Computed values

strontium zinc oxide (Sr₃ZnO) [Pm-3m, No. 221]
functional: MACE-MPA-0 (machine-learned potential)
remark: without LO-TO splitting
top zone-centre optical mode: 188 cm⁻¹

potassium indium oxide (KInO₂) [P-3m1, No. 164]
functional: SevenNet-0 (machine-learned potential)
remark: without LO-TO splitting
top zone-centre optical mode: 443 cm⁻¹

bismuth niobium oxide (BiNbO₄) [Cmc2₁, No. 36], -1% biaxial strain in the (001) plane
functional: r2SCAN
remark: without LO-TO splitting
top zone-centre optical mode: 878 cm⁻¹
measured: unstrained BiNbO4 (Pnna): highest zone-centre phonon = 894 cm⁻¹ (powder, Raman scattering at room temperature)

NaAuZn2Sn [I4mm], on the lattice of SrAuZn2Sn
functional: r2SCAN
remark: without LO-TO splitting
top zone-centre optical mode: 157 cm⁻¹

ordered TaHfGe₀.₅Si₀.₅ [P4mm, No. 99]
functional: PET-MAD-S 1.6 (machine-learned potential)
remark: without LO-TO splitting
top zone-centre optical mode: 387 cm⁻¹

LaNiBi intermetallic [F-43m, No. 216], +2.4% shear strain between [001] and [110]
functional: PBEsol
remark: without LO-TO splitting
top zone-centre optical mode: 144 cm⁻¹

MgRh5 [P-62m], +1% biaxial strain in the (0001) plane
functional: MACE-MPA-0 (machine-learned potential)
remark: without LO-TO splitting
top zone-centre optical mode: 275 cm⁻¹

ordered Ba₀.₅Ca₀.₅As [P-6m2, No. 187], -1% uniaxial strain along [1-100]
functional: r2SCAN
remark: without LO-TO splitting
top zone-centre optical mode: 229 cm⁻¹